With PBEsol, we obtain for a neutral missing Y atom (next to 3 Se and 3 Te) in Y8PTe4Se3 [R-3m] (32 atoms per supercell) a density of states N(E) averaged over approximately E_F ± 0.4 eV of 0.400 states/eV per atom.

With BEEF-vdW, we obtain for Ga2In [Fd-3m] (remark: doubtful) a density of states N(E) averaged over approximately E_F ± 0.4 eV of 0.489 states/eV per atom.

With r2SCAN+SOC, we obtain for InPd2SbBi [C2/m] a density of states N(E) averaged over approximately E_F ± 0.4 eV of 0.352 states/eV per atom.

Calculations on substitutional Bi on the Zr site in Zr3O [R-3c] (1 out of 24) with LDA (VWN) yield a density of states N(E) averaged over approximately E_F ± 0.4 eV of 0.695 states/eV per atom.

With PBEsol, we obtain for a neutral missing Pd atom (11-fold site) in Pd6SrSb4 [P-6m2] (33 atoms per supercell) a density of states N(E) averaged over approximately E_F ± 0.4 eV of 0.465 states/eV per atom.

With HSE06, we obtain for a neutral Hf-on-Ta antisite in a sheet of Hf2TaSe6 (36-atom cell) a density of states N(E) averaged over approximately E_F ± 0.4 eV of 0.280 states/eV per atom.

With r2SCAN, we obtain for AuPd5 [P4/mmm] a density of states N(E) averaged over approximately E_F ± 0.4 eV of 1.406 states/eV per atom.

Calculations on substitutional B on the Al site in Sn3AlZr5 [P6_3/mcm] (1 out of 4) with PBEsol yield a density of states N(E) averaged over approximately E_F ± 0.4 eV of 0.652 states/eV per atom.

With r2SCAN+SOC, we obtain for neutral C at an interstitial site in AuLaAs [P3m1] (27 atoms per supercell) a density of states N(E) averaged over approximately E_F ± 0.4 eV of 0.399 states/eV per atom.

Calculations on Ca2Pd3AuSi4 [P-4m2] with HSE06 yield a density of states N(E) averaged over approximately E_F ± 0.4 eV of 0.378 states/eV per atom.

With PBEsol, we obtain for CuNb2CS2 [P3m1] a density of states N(E) averaged over approximately E_F ± 0.4 eV of 0.285 states/eV per atom.

With r2SCAN, we obtain for a neutral Se vacancy (site 5 of 9) in Hf4TaSSe9 [P1] (30-atom cell) a density of states N(E) averaged over approximately E_F ± 0.4 eV of 0.211 states/eV per atom.

With PBEsol, we obtain for substitutional Te on the Se site in Sc4As3Se [Cmmm] (1 out of 4) a density of states N(E) averaged over approximately E_F ± 0.4 eV of 0.270 states/eV per atom.

Calculations on substitutional La on the Ti site in CsCl-type RuTi (1 out of 16) with SOGGA yield a density of states N(E) averaged over approximately E_F ± 0.4 eV of 0.380 states/eV per atom.

Calculations on a neutral Hf vacancy (site 1 of 2) in MgHf4S8 [C2/m] (26-atom cell) with PBEsol yield a density of states N(E) averaged over approximately E_F ± 0.4 eV of 0.043 states/eV per atom.

Calculations on substitutional As on the Si site (site 1 of 2) in AuCaSrSi3 [Fmmm] (1 out of 12) with PBEsol yield a density of states N(E) averaged over approximately E_F ± 0.4 eV of 0.258 states/eV per atom.

With r2SCAN, we obtain for O substituting for N in Hf2Zr2CN [Cmmm] (1 in 4) a density of states N(E) averaged over approximately E_F ± 0.4 eV of 0.467 states/eV per atom.

Calculations on filled skutterudite Ru4NdSb12 with N12 yield a density of states N(E) averaged over approximately E_F ± 0.4 eV of 0.721 states/eV per atom, an electron spin polarization in an energy window around E_F of 21.69 % and a largest local spin magnetic moment μ_spin of 3.271 Bohr magnetons.

With r2SCAN, we obtain for Ga2Au2Ba [I4/mmm] a density of states N(E) averaged over approximately E_F ± 0.4 eV of 0.497 states/eV per atom.

With PBEsol, we obtain for a neutral missing Si atom (site 3 of 4) in Sn2Si4C3Ge3 [Pm] (24 atoms per supercell) a density of states N(E) averaged over approximately E_F ± 0.4 eV of 0.260 states/eV per atom.

With PBEsol, we obtain for Ti2Nb3ZrGe4 [Amm2] a density of states N(E) averaged over approximately E_F ± 0.4 eV of 0.453 states/eV per atom and an energy of mixing ΔE_mix (reference states: Zr2TiGe2 and Nb2TiGe2, both in space group P4/mbm) of -1.540 meV atom⁻¹.

Calculations on neutral Al on the Sn site (4-fold site) in Sn3AlIr4La2 [P-4m2] (30 atoms per supercell) with BEEF-vdW yield a density of states N(E) averaged over approximately E_F ± 0.4 eV of 0.616 states/eV per atom.

With PBEsol, we obtain for Al substituting for Ni in PdNi2Se2 [C2/m] (1 in 16) a density of states N(E) averaged over approximately E_F ± 0.4 eV of 0.700 states/eV per atom.

With HSE06, we obtain for neutral O at an interstitial site in Sc2GeTe [R-3m] (28 atoms per supercell) a density of states N(E) averaged over approximately E_F ± 0.4 eV of 0.116 states/eV per atom.

Calculations on substitutional Y on the Ba site (site 2 of 2) in 9R-RuBaO3 [R-3m] (1 out of 6) with r2SCAN+SOC yield a density of states N(E) averaged over approximately E_F ± 0.4 eV of 0.557 states/eV per atom.

Calculations on substitutional Ge on the Bi site (4-fold site) in Ba2Pd4SbBi3 [C222] (1 out of 9) with r2SCAN+SOC yield a density of states N(E) averaged over approximately E_F ± 0.4 eV of 0.505 states/eV per atom.

Calculations on Zr5Si2As [Fmmm] with HISS yield a density of states N(E) averaged over approximately E_F ± 0.4 eV of 0.634 states/eV per atom.

With rVV10, we obtain for a neutral missing Se atom (site 2 of 5) in Sn2Hf3Se5Te5 [P1] (30 atoms per supercell) a density of states N(E) averaged over approximately E_F ± 0.4 eV of 0.324 states/eV per atom.

With r2SCAN+SOC, we obtain for rhombohedral Sb [R-3m] a density of states N(E) averaged over approximately E_F ± 0.4 eV of 0.162 states/eV per atom.

With rSCAN, we obtain for rock salt GaAs a density of states N(E) averaged over approximately E_F ± 0.4 eV of 0.465 states/eV per atom.

With WC, we obtain for substitutional Sn on the C site (next to 1 Si and 3 W) in WSi2C3 [P3m1] (doped with 16.7% tin) a density of states N(E) averaged over approximately E_F ± 0.4 eV of 0.350 states/eV per atom.

Calculations on FeAl [Pm-3m] with r2SCAN yield a density of states N(E) averaged over approximately E_F ± 0.4 eV of 1.033 states/eV per atom, an electron spin polarization in an energy window around E_F of -79.24 % and a largest local spin magnetic moment μ_spin of 0.875 Bohr magnetons. When FeAl (Pm-3m) is measured, the ordered moment is 0 μB (for Fe).